## trigonal ordered Sn₀.₂₅Si₀.₂₅Ge₀.₅ (space group P3m1), +3% biaxial strain in the (0001) plane
rVV10 results
lowest optical phonon at the zone centre (negative if imaginary): 47.45 cm⁻¹

## rhombohedral Bi₃AlO₆ (space group R3)
SevenNet-l3i5 (machine-learned potential) results
lowest optical phonon at the zone centre (negative if imaginary): 72.69 cm⁻¹

## orthorhombic HTiS₂ (space group Cmcm)
PET-OMat-S (machine-learned potential) results
lowest optical phonon at the zone centre (negative if imaginary): -702.2 cm⁻¹

## orthorhombic MgSiO₃ (magnesium metasilicate) (space group Imm2), started as Cm
DFT (PBEsol) results
lowest optical phonon at the zone centre (negative if imaginary): 175.3 cm⁻¹
mean electronic relative permittivity: 3.343
long-wavelength refractive index (mean over directions): 1.828
observed: MgSiO3 (Pbca): electronic permittivity = 2.69 (along b, 60 K, polarised infrared reflectance); MgSiO3 (clinoenstatite, P21/c): refractive index = 1.654 (at 589 nm)

## GaSbSe₂Te, two-dimensional crystal, +1.5% biaxial strain in its plane
PET-MAD-S 1.6 (machine-learned potential) results
lowest optical phonon at the zone centre (negative if imaginary): -29.05 cm⁻¹

## AlS (aluminum monosulfide), two-dimensional crystal, on the lattice of GaS
DFT (PBEsol) results
lowest optical phonon at the zone centre (negative if imaginary): 80.99 cm⁻¹

## tetragonal ordered Sn₀.₁₂₅Si₀.₃₇₅Ge₀.₅ (space group I4̄2m)
r2SCAN meta-GGA results
lowest optical phonon at the zone centre (negative if imaginary): 87.41 cm⁻¹

## ScPb2TaO6 (space group Amm2), +3.6% biaxial strain in the (010) plane
SevenNet-l3i5 (machine-learned potential) results
lowest optical phonon at the zone centre (negative if imaginary): 45.10 cm⁻¹